formula, symmetry, case, method, remark, resistivity at 300 K [μΩ cm], lab value
hexagonal BaAuSi, P-6m2, -, r²SCAN, -, 40.4, -
tetragonal V2Al3, P4/m, on the lattice of Ti2Al3, GGA-PBEsol, -, 64.1, -
monoclinic CuAl2, P2/m, -, r²SCAN, -, 5.9, CuAl2 (I4/mcm): resistivity = 6.5 μΩ cm (295 K)
trigonal Hf4Al2CB, P-3m1, -, r²SCAN, -, 39.5, -
orthorhombic Ta2AsP, Pmc21, -, GGA-PBEsol, -, 44.9, -
rhombohedral BaPdAu2, R-3m, -, GGA-PBEsol, doubtful, 17.3, -
hexagonal Pd5Zn, P-62m, -, r²SCAN, -, 24.5, -
tetragonal BaPdSi3, I4mm, -, r²SCAN, -, 26.1, -